Within PET-OMat-S (machine-learned potential), the (11-20) surface of BaAuGa2 (space group R-3m) (6.6 Å film) is found to have a surface energy per unit area of 0.54 J m⁻².

A (1 0 0) slab of tetragonal Pt3Rh (space group I4/mmm) (3.9 Å film) was studied in WC (remark: doubtful: it includes the strain energy of another functional's geometry), where its surface energy per unit area equals 2.50 J m⁻².

A neutral In vacancy (site 3 of 4) in In7As5Sb2 (space group Immm) (28-atom cell) was studied in HSE06, where its electronic DOS in a window of about ±0.4 eV centered on the Fermi energy equals 0.508 states/eV per atom.

The (100) surface of WRhPt (space group I4mm) (6.9 Å film) was studied in LDA, where its work function φ equals 4.67 eV.

Within r²SCAN, tetragonal Zn2PdZr3 (space group P4/mmm) is found to have an electronic DOS in a window of about ±0.4 eV centered on the Fermi energy of 0.739 states/eV per atom.

orthorhombic tricobalt boride (Co3B) (space group Pnma) was studied in GGA-PBEsol, where its magnetic moment per atom equals 0.84 μ_B/atom. Experiment gives it a net moment of 0.825 μB/atom (at a low temperature, on a bulk sample).

A sheet of Ge6SnSe8 (space group R-3) (1 layer) was studied in rVV10, where its VBM depth below vacuum equals 5.65 eV.

A gadolinium substitutional on tantalum (Gd_Ta) in double perovskite strontium aluminum tantalate (1 in 4) was studied in N12, where its net magnetic moment of the simulation cell (spin only) equals 5 μ_B and its highest spin magnetic moment among all atomic sites equals 6.537 μ_B.

Within GGA-PBEsol, BaAl2S4 (space group P4/nbm) is found to have a harmonic mean of the directional hole effective masses of 0.797 m0, a G_Hill of 20.03 GPa, an E_VRH of 50.63 GPa, an elastic stiffness c11 of 59.52 GPa and an elastic stiffness c12 of 17.64 GPa.

Within r²SCAN, a (11-20) slab of trigonal NbHfCN (space group P3m1) (6.2 Å film) is found to have an electronic DOS in a window of about ±0.2 eV centered on the Fermi energy of 0.528 states/eV per atom.

trigonal SnAlO3 (space group P-31m) was studied in r²SCAN, where its unit cell dimension a equals 4.969 angstrom and its c equals 6.458 angstrom.

Within r²SCAN, La2Ni3PtSi3Ge (space group P-4m2) is found to have a volume of 16.8 A^3/atom.